First-principles data

## Ta2Ni2Ga in Cmmm, orthorhombic
r²SCAN results
bulk modulus B0: 205 GPa

## Sr3Cr(BO3)3 in R-3, rhombohedral
r²SCAN+U results
bulk modulus B0: 101 GPa

## NbNiCuIn in F-43m, cubic
r²SCAN results
bulk modulus B0: 169 GPa

## LaMg11Pd in C2/m, monoclinic
r²SCAN results
bulk modulus B0: 46 GPa

## Li15Si4 in I-43d
r²SCAN results
bulk modulus B0: 30 GPa
experiment: bulk modulus = 28.4 GPa (powder, 295 K, synchrotron XRD in a diamond anvil cell)

## La3Mg3PtIn2 in P-62m, hexagonal
r²SCAN results
bulk modulus B0: 53 GPa

## Y3Zn2Ga in P4/mmm
r²SCAN results
bulk modulus B0: 67 GPa

## Sr4Bi2O in I4/mmm
r²SCAN+rVV10 results
bulk modulus B0: 43 GPa

## Ag3Te2 in P-42_1m, tetragonal
r²SCAN+rVV10 results
bulk modulus B0: 50 GPa

## La6Mg23Bi in Fm-3m, cubic
r²SCAN results
bulk modulus B0: 39 GPa

## ZrPt6Al in P4/mmm, tetragonal
r²SCAN results
bulk modulus B0: 242 GPa

## La2Zn5Al3 in P-4m2, tetragonal
r²SCAN results
bulk modulus B0: 76 GPa

## La5Ag4Sn in P4/mmm, tetragonal
r²SCAN results
bulk modulus B0: 54 GPa

## KVO2(SeO4)·H2O in P21/c
r²SCAN results
bulk modulus B0: 38 GPa

## Ag2ZrSn in P4/mmm, tetragonal
r²SCAN results
bulk modulus B0: 101 GPa

## Y6As5Se in C2/m, monoclinic
r²SCAN results
bulk modulus B0: 82 GPa